Compound	Symmetry	Case	Method	Remark	Result	observed
Ni3Zn3GaSb	Amm2	+1.2% (001) biaxial strain	PBEsol	-	average DOS within approximately ±0.2 eV of the Fermi level 0.404 states/eV per atom; strain energy 1.432 meV per atom; average in-plane stress (tensile positive) 1.738 GPa	-
CoPtPdNi	Pm	-	EAM (force field)	-	mean atomic volume 12.9 Å³ per atom	-
Li2TaNbO6	P4/m	under 6 GPa pressure	PBE	-	theoretical energy gap 1.97 eV	-
PdNiGeSi	Pm	-	r2SCAN	-	average DOS within approximately ±0.2 eV of the Fermi level 0.261 states/eV per atom	-
WMoC2	R-3m	same cell size and shape as TaMoC2	PBE	-	average DOS within approximately ±0.2 eV of the Fermi level 0.595 states/eV per atom; average electron speed at the Fermi level 5.956 10⁵ m/s	-
FeBiI	Pmn2_1	-	PBE	-	total magnetic moment per atom 0.58 μB per atom	-
KCuMnF6	P-1	-	r2SCAN	-	highest spin magnetic moment among all atomic sites 3.700 μ_B	-
HfZrSe4	P-4m2	-	PBE	without LO-TO splitting	highest Γ-point phonon frequency 224 cm^-1	-
InAu2As2P	P3m1	-	TPSS	doubtful: it includes the strain energy of another functional's geometry	formation enthalpy 0.26 eV/atom	-
scheelite-type calcium molybdenum oxide	I4_1/a	-0.5% (001) biaxial strain	r2SCAN	-	lattice parameter a 5.200 Å; c 11.43 Å; crystal density 4.300 g/cc; average nearest-neighbour interatomic distance 1.887 Å; shortest O–X distance (X in the first shell) 1.776 Å; longest O bond length in the first coordination shell 1.776 Å	unstrained CaMoO4 (I41/a): a = 5.222, c = 11.425 Å (diffraction); unstrained CaMoO4 (powellite, I41/a): density 4.23 g/cm³ (specific gravity of mineral)
ZnHgSeTe	R3m	-	SevenNet-0 (machine-learned potential)	without LO-TO splitting	highest Γ-point phonon frequency 161 cm^-1	-
Ba2HfZrO6	P4/mmm	-	MACE-MPA-0 (machine-learned potential)	-	mean atomic volume 15.1 Å³ per atom	-
EuAgO2	R-3m	-	SevenNet-l3i5 (machine-learned potential)	-	mean atomic volume 18.2 Å³ per atom	-
YBiV2O8	I-4m2	-	PBE+U	-	highest spin magnetic moment among all atomic sites 0.000 μ_B	-
Mg2SnPCl3	P4/mmm	-	PBEsol	-	average DOS within approximately ±0.2 eV of the Fermi level 0.108 states/eV per atom	-
LiMn3Fe4O12	Im-3	-	PBE+U	-	mean atomic volume 10.4 Å³ per atom	-